DFT results

| formula | symmetry | case | theory | remark | calculated bandgap [eV] | measured |
|---|---|---|---|---|---|---|
| Li5AgO4 | C2/m, No. 12 | - | evGW@r2SCAN | - | 4.67 | - |
| TaPt(101) surface | P4/mmm, No. 123 | 18.4 Å film | HSE12s | - | 0.00 | bulk TaPt (phase not stated): band gap = 0 eV (a metal, no gap) |
| In5P4Sb | I-4 | - | DFT-HSE06 | - | 1.07 | - |
| Cs3Ag3AsP | R3m, No. 160 | - | DFT-r2SCAN | - | 1.75 | - |
| AgZn2GaS4 | - | (100)-oriented slab, about 11 Å thick ({110} on the underlying tetragonal axes), with O for the outermost S | SOGGA | - | 1.81 | - |
| La6ZnBi2(10-10) surface | P-62m, No. 189 | 15.0 Å film | DFT-HSE06 | - | 0.00 | - |
| wurtzite LiBr(10-10) surface | - | 14.3 Å film | DFT-PBEsol | - | 4.86 | bulk LiBr (rock salt, Fm-3m): band gap = 7.6 eV (mostly low-temperature values) |
| Sr2ZnHg2Al | P-6m2, No. 187 | - | SG4 | - | 0.00 | - |
| Pd3Au4Cu(010) surface | C2/m, No. 12 | 4.0 Å film | HISS | - | 0.00 | - |
| Pd8InAl2(100) surface | C2/m, No. 12 | 6.4 Å film | r2SCAN+D3(BJ) | - | 0.00 | - |
| MgZr3Ti2 | P4/mmm | (110) surface, 4.3 Å film | DFT-HSE06 | - | 0.00 | - |
| Ag2CuSnSe4 | I-4 | - | DFT-HSE06 | - | 0.00 | - |
| BaSnS3 | Pnma | - | DFT-PBEsol | - | 0.76 | - |
| orthorhombic PdGe(110) surface | - | 9.1 Å film | DFT-HSE06 | - | 0.00 | - |
| CaBe2Ge2-type ThCo2P2(100) surface | - | 6.0 Å film | DFT-r2SCAN | - | 0.00 | - |
| Cd2Hg3S2Te3(11-20) surface | R3m, No. 160 | 6.6 Å film | DFT-HSE06 | - | 1.71 | - |
| MgHfBi | - | (100)-oriented slab, about 11 Å thick ({110} on the underlying tetragonal axes) | HISS | - | 0.00 | - |
| MnPdPt4 | C2/m, No. 12 | - | PBEsol+SOC | not the ground state | 0.00 | - |
| fluorite PaO2(110) surface | - | 9.5 Å film | DFT-r2SCAN | - | 0.00 | - |
| La3Cu4P4O2(101) surface | I4/mmm, No. 139 | 7.9 Å film | r2SCAN+rVV10 | - | 0.00 | - |
| AgCu9(010) surface | C2/m, No. 12 | 7.2 Å film | DFT-HSE06 | - | 0.00 | - |
| Sc3Te2Se2(110) surface | C2/m, No. 12 | 11.1 Å film | HISS | - | 0.00 | - |
| La2CoAlO6 | R-3 | (11-20) surface, 10.7 Å film | HISS | - | 4.11 | - |
| LaIrGe | - | (001)-oriented slab, about 10 Å thick (on the ordered crystal's own axes), with Y for the outermost La | DFT-HSE06 | - | 0.00 | - |
| Nb3WMo2(100) surface | Cmmm, No. 65 | 6.8 Å film | DFT-PBEsol | - | 0.00 | - |
| ordered MgSe0.75S0.25 | P-43m, No. 215 | - | DFT-HSE06 | - | 3.73 | - |
| Zr4CN3(110) surface | P4/mmm, No. 123 | 6.9 Å film | DFT-HSE06 | - | 0.00 | - |
| Sc4SbS2 | Cmcm, No. 63 | - | DFT-r2SCAN | - | 0.00 | - |
| BaPb3 | R-3m, No. 166 | - | DFT-HSE06 | - | 0.00 | band gap = 0 eV (a metal, no gap) |
| W6Ag | C2/m, No. 12 | - | optB88-vdW | - | 0.00 | - |
| ordered ZnS0.6Se0.4 | C2, No. 5 | - | evGW0@PBEsol | - | 3.11 | - |
| BaAg2Zn2 | I4/mmm | (100) surface, 9.4 Å film | DFT (LDA) | - | 0.00 | - |